Simulation summary

## rhombohedral GaLiTe2 (11-20) in R3m, 4.3-Å-thick slab
PET-OMat-S (machine-learned potential) results
surface energy γ: 0.14 J m-2

## zinc-blende ZrC in F-43m, neutral Zr interstitial, 32-atom cell
DFT-r2SCAN results
calculated occupied-unoccupied gap: 0.000 eV

## monoclinic AlGaN2 in Cm
PET-OMat-S+D3(BJ) (machine-learned potential) results
volume per atom: 11.0 A^3/atom

## trigonal NiPt2 (0001) in P-3m1, 6.5-Å-thick slab
WC results
electronic DOS in a window of about ±0.2 eV centered on the Fermi energy: 1.453 states/eV per atom
spin polarisation of the electronic states near the Fermi level: -71.77 %
largest on-site spin moment: 1.007 μB

## C14 Laves phase BaMg2 (10-10), 11.2-Å-thick slab
DFT (LDA) results
calculated energy gap: 0.00 eV

## orthorhombic GeMo2Si3 in Amm2, In_Si defect (next to 3 Ge, 5 Mo and 2 Si), 5.56% In doping
DFT-PBEsol results
unit-cell edge length a: 4.572 Å
b lattice parameter: 4.572 Å
unit-cell parameter c: 7.991 Å
average distance from the impurity site to the 10 nearest atoms: 2.719 Å
per-atom volume change ΔV/V0: 1.802 %

## rhombohedral AuInTe2 in R3m, As_Te defect (next to 3 Au and 1 In), 1 out of 14
DFT (LDA) results
remark: doubtful
electronic DOS in a window of about ±0.4 eV centered on the Fermi energy: 0.176 states/eV per atom

## L10 PtZn (110), 6.1-Å-thick slab
revPBE results
remark: doubtful: it includes the strain energy of another functional's geometry
surface energy γ: 1.46 J m-2

## Ga3AsSb2 in Imm2, (100) surface, 8.6 Å film
DFT (LDA) results
valence band maximum below the vacuum level: 4.77 eV

## tetragonal As2Cu2Sr in I4/mmm
DFT-r2SCAN results
electronic DOS in a window of about ±0.2 eV centered on the Fermi energy: 0.343 states/eV per atom

## orthorhombic CHfN4Nb3Zr in Imm2
SevenNet-0 (machine-learned potential) results
remark: doubtful: the cell and its end members may not have kept one structure
mixing energy relative to Zr2Nb3CN4 and Hf2Nb3CN4 in the Immm structure: -0.814 meV/atom

## hexagonal SeV (11-20) in P6_3/mmc, 5.5-Å-thick slab
PW91 results
remark: not the ground state; doubtful: it includes the strain energy of another functional's geometry
surface energy γ: 0.64 J m-2

## Mg3P2 in Pn-3m, Se substituting for P, 6.25% Se
DFT-HSE06 results
remark: doubtful
M_tot per cell: 0.000 μB
largest on-site spin moment: 0.000 μB

## hcp Ag (11-20) in P6_3/mmc, 4.3-Å-thick slab
EAM (force field) results
surface energy γ: 1.02 J m-2
measured: Ag (Fm-3m): mean surface energy = 1.14 J/m² (crystal-vapour)

## monoclinic PdPtTe4 in P2_1/c, neutral Pd_Pt defect, simulation box of 24 atoms
rev-vdW-DF2 results
average outward relaxation of the first-neighbor shell around the defect: 0.010 Å
maximum change in position of a host atom: 0.018 Å

## rhombohedral HfLi2O6W in R3, neutral Li_i defect, 40-atom simulation cell, with respect to the elemental phases
DFT-PBEsol results
remark: doubtful: it includes the strain energy of another functional's geometry
formation enthalpy: -0.82 eV

## WSeTe in P-3m1
HSE06@PBE results
calculated widest DOS gap near the Fermi level EF: 1.094 eV
calculated occupied-unoccupied gap: 1.094 eV

## chalcopyrite As2GeZn (110), 10.2-Å-thick slab
DFT-PBEsol results
conduction band minimum below the vacuum level: 4.58 eV
measured: As2GeZn (chalcopyrite, I-42d): electron affinity = 4.2 eV

## hexagonal N2TiW in P-6m2, C_N defect, 12.5% C doping
DFT-PBEsol results
unit-cell edge length a: 2.855 Å
unit-cell parameter c: 5.574 Å
average distance from the impurity site to the 6 nearest atoms: 2.156 Å
per-atom volume change ΔV/V0: 0.707 %

## zinc-blende InP in F-43m
DFT-PBE results
volume per atom: 26.4 A^3/atom
measured: volume = 25.27 Å³/atom (diffraction)

## WMoS4 in P-6m2, neutral Cu interstitial, under +3% of biaxial strain in the (0001) plane, 24-atom cell, from the pure elements
PBE+D3(BJ) results
formation enthalpy: 1.39 eV

## bcc Fe (111), 5.6-Å-thick slab
PBE+rVV10L results
calculated energy gap: 0.00 eV
measured: bulk Fe (Im-3m): band gap = 0 eV (a metal, no gap)

## hexagonal BN in P-6m2, atomically thin sheet, N = 3 layers
rVV10 results
mean NN distance: 1.455 Å
height difference Δz between the highest and lowest atoms: 6.678 Å
mean interlayer distance: 3.339 Å

## orthorhombic CN2Ta3 in Imm2
DFT-PBEsol results
volume per atom: 11.5 A^3/atom

## cubic AlMo6Pt in Pm-3
DFT-PBE results
ΔEf: -0.18 eV atom⁻¹

## cubic Cs2H6KSc in Fm-3m
DFT-PBE results
volume per atom: 20.7 A^3/atom

## SiGe in C2/m
DFT-PBEsol results
volume per atom: 21.4 A^3/atom

## OsSbSe in P21/c, (001) surface, 11.8 Å film
HSEsol results
work function Φ: 4.98 eV

## FeB-type NiY (010) in Pnma, 8.1-Å-thick slab
DFT-r2SCAN results
electronic DOS in a window of about ±0.2 eV centered on the Fermi energy: 0.691 states/eV per atom

## orthorhombic BiI2SbSe2 in Pmc2_1, atomically thin sheet, N = 2 layers
HSE06@PBE results
valence band maximum below the vacuum level: 6.47 eV

## orthorhombic AuCoSi2 (100) in Pmn2_1, 5.3-Å-thick slab
DFT-PBE results
electronic DOS in a window of about ±0.2 eV centered on the Fermi energy: 0.509 states/eV per atom

## tetragonal Ni2Sc2Sn (100) in P4/mbm, 7.1-Å-thick slab
DFT-r2SCAN results
work function Φ: 3.43 eV